Simulation summary

wurtzite InN [P63mc] / DFT-PBEsol / Hill shear modulus: 53.17 GPa / E_VRH: 141.1 GPa / elastic stiffness constant C11: 213.6 GPa / elastic stiffness constant C12: 108.2 GPa / elastic stiffness constant C13: 88.87 GPa / elastic stiffness constant C33: 222.2 GPa [expt.: C12 = 104 GPa (wurtzite, 300 K); InN (P63mc): C11 = 225 GPa (film, grazing-incidence inelastic x-ray scattering), C13 = 108 GPa (film, grazing-incidence inelastic x-ray scattering), C33 = 265 GPa (film, grazing-incidence inelastic x-ray scattering)]
trigonal Se / optB88-vdW (remark: doubtful: it relaxed to a cell whose proportions differ from the given one's by over 8%) / Hill shear modulus: 14.93 GPa / E_VRH: 37.19 GPa / elastic stiffness constant C11: 30.15 GPa / elastic stiffness constant C12: 9.78 GPa / elastic stiffness constant C13: 23.39 GPa [expt.: shear modulus = 9 GPa, Young's modulus = 23.4 GPa (hexagonal, isotropic average from single-crystal elastic constants, ultrasonics), C11 = 18.7 GPa (hexagonal, single crystal, 300 K), C12 = 7.3 GPa (trigonal, single crystal, 298 K), C13 = 26.2 GPa (hexagonal, single crystal, 300 K)]